double perovskite NaCa2IO6: theory against experiment

Highest zone-center phonon (calculated without LO-TO splitting): measured: 717 cm⁻¹ (powder, Raman) | calculated: DFT (r2SCAN) 717 cm⁻¹